Simulation summary

When Ni3Sn (Fm-3m) is measured, the volume is 13.37 Å³/atom (diffraction).
Q: What does DFT-PBE give for orthorhombic Ni3Sn [Pmmn]?
A: The atomic volume is 13.0 A^3/atom.